First-principles data

PBEsol+SOC gives the Ni-Zn compound Ni3Zn (Pm-3m) (lattice fixed to that of Ni3Al) a density of states within about 0.2 eV of the Fermi level of 1.096 states/eV per atom, a largest spin moment on one atom of 0.419 μB and a largest orbital moment on one atom, in size of 0.038 μB.
Tersoff (force field) predicts that GaN (gallium nitride) ((11-20) biaxial strain, ε = +2%) has a volume of 12 Å³ per atom. When unstrained GaN (P63mc) is measured, the volume is 11.52 Å³/atom (diffraction).
DFT (PBEsol) gives CaMo2O4 (calcium molybdenum oxide) (Cmcm) a formation energy of -2.0 eV per atom.
DFT-LDA gives TaNb2N5 (tantalum niobium nitride) (Cmc2_1) (remark: doubtful: it includes the strain energy of another functional's geometry) a formation energy of -1.2 eV per atom.
hybrid DFT (HSE06) predicts that Rb4SSe (P4/mmm) has a theoretical smallest direct gap of 2.793 eV.
r²SCAN+SOC gives Cr2SiMoC4 (P3m1) a net magnetic moment of 0.5 μB per atom.
DD-r²SCANH predicts that FrAgS (francium silver sulfide) (Cmcm) has a theoretical band gap of 3.6 eV.
r²SCAN+SOC predicts that the Ti-Pt-Cu compound TiPtCu4 (F-43m) has a volume of 13 Å³ per atom.
PBE0 predicts that MgHgZn2Te4 (P3m1) (-3% biaxial strain in the (0001) plane, other dimensions held) has a lowest optical phonon at the zone centre (negative if imaginary) of 23.59 cm⁻¹.
DFT (r2SCAN) gives MgY2ScP (magnesium yttrium scandium phosphide) (P4/mmm) a density of states within about 0.2 eV of the Fermi level of 0.936 states/eV per atom.
DFT (PBEsol) predicts that In3SbAs2 (I-4m2) has a theoretical band gap of 0.0 eV.
MS2 gives FeSi (Pm-3m) (at 12 GPa) a density of states within about 0.2 eV of the Fermi level of 0.070 states/eV per atom.
DFT (PBEsol) predicts that the Ta-Ir compound Ta3Ir (Pm-3n) has a Poisson's ratio (Hill average) of 0.285, a longitudinal speed of sound in a polycrystal of 4.894 km/s, a transverse speed of sound in a polycrystal of 2.681 km/s and an elastic Debye temperature of 348.1 K.
PET-OMat-S (machine-learned potential) gives the Cu-Pt-Ga compound Cu3PtGa4 (P4/mmm) a formation energy of -0.1 eV per atom.
PET-OMat-S (machine-learned potential) predicts that Li3TaSe2Te2 (Cmm2) (-0.75% [010] uniaxial strain) has an energy relative to the unstrained cell of 0.074 meV/atom and a uniaxial stress, positive in tension of -0.089 GPa.
DFT (r2SCAN) gives NaBaYWO6 (F-43m) a volume of 14 Å³ per atom.
MS-B86bl gives Cd2Zn4SeS5 (P1) (remark: doubtful: it includes the strain energy of another functional's geometry) a formation energy of -0.6 eV per atom.
DFT-LDA gives SrIrZnGa (R3m) a theoretical band gap of 0.0 eV.
MACE-MPA-0 (machine-learned potential) gives Ni3Cu2 (R-3m) (at 8 GPa) a volume of 11 Å³ per atom.
PET-MAD-S 1.6 (machine-learned potential) predicts that the Rh-In compound RhIn2 (I4/mcm) (remark: doubtful) has a lowest optical phonon at the zone centre (negative if imaginary) of 63.58 cm⁻¹.
WC gives elpasolite Cs2KScCl6 a theoretical smallest direct gap of 4.045 eV.
MS1 predicts that YScIn2N4 (yttrium scandium indium nitride) (Pmm2) (-3% [001] uniaxial strain) has an energy relative to the unstrained cell of 11.71 meV/atom and a uniaxial stress, positive in tension of -9.332 GPa.
DFT (r2SCAN) predicts that MgHgO2 (R-3m) (+2% uniaxial strain along [1-100]) has a theoretical band gap of 2.3 eV.
DFT (r2SCAN) gives LaScO3 (R-3) a lattice constant a of 5.691 Å, a lattice constant c of 15.36 Å, a density of 5.362 g/cm³, a mean distance to the nearest neighbour of 2.149 Å and a mean distance from Sc to its 6 nearest neighbours of 2.142 Å. As measured, LaScO3 (perovskite, Pnma) has a density of 5.786 g/cm³ (from unit-cell volume).